Simulation summary

Formula  Space group  Method  Mean atomic volume [A^3/atom]  measured
KNbF₆ (potassium hexafluoroniobate)  No. 132  PBE  17.9  KNbF6 (P-4c2): volume = 16.85 Å³/atom (diffraction)